DFT results

orthorhombic Y-Ru-Ir compound YRuIr (space group Imma, #74)
functional: MS-PBEl
calculated Eg: 0.00 eV

HfCoSi (space group Pnma), -1% biaxial strain in the (010) plane
functional: rMS-RPBEl
calculated Eg: 0.00 eV

orthorhombic sodium gold oxide (NaAuO2) (space group Cmcm, #63)
functional: HSE06@PBE
calculated Eg: 2.91 eV

trigonal Sn2HfSSe5 (space group P3m1, #156), ε = +1.5% along [1-100], all other strain components zero
functional: HSE06+D3
calculated Eg: 1.35 eV

tetragonal Li-In compound Li3In (space group I4/mmm, #139), at the lattice parameters of Pd3In
functional: HSE12s
calculated Eg: 0.00 eV

Ba2PbZr3O9 (space group C2)
functional: ωB97X
calculated Eg: 9.69 eV

BaGe2Te3 (space group P-3m1), on the lattice of BaSn2Te3
functional: r²SCAN
calculated Eg: 1.11 eV

orthorhombic titanium vanadium oxide (TiVO4) (space group Pmc21, #26)
functional: HSE
remark: doubtful
calculated Eg: 2.67 eV

Ni4Cd3Al (space group I4/mmm)
functional: HSE
calculated Eg: 0.00 eV

hexagonal Hf2N2Se (space group P63/mmc, #194)
functional: HSE
calculated Eg: 1.42 eV

α-V2O5
functional: revPBE0
calculated Eg: 4.02 eV
expt.: optical gap = 2.08 eV (orthorhombic Pmmn, powder, 300 K, UV-vis diffuse reflectance)

La8As4Sb3P (space group I4/mmm), +3% uniaxial strain along [001]
functional: r²SCAN
calculated Eg: 0.00 eV

NiAgBi4 (space group P4/mmm)
functional: MN15-L
calculated Eg: 0.00 eV

Mg2Al2Se5 (space group P-3m1)
functional: rev-vdW-DF2
calculated Eg: 1.14 eV

orthorhombic Ca-Ru-Co-Sn compound Ca2RuCoSn4 (space group Amm2, #38), under biaxial strain of +0.5% in the (001) plane
functional: HSE
calculated Eg: 0.00 eV

PtCoNi (space group P3m1)
functional: v2-sregTM
calculated Eg: 0.00 eV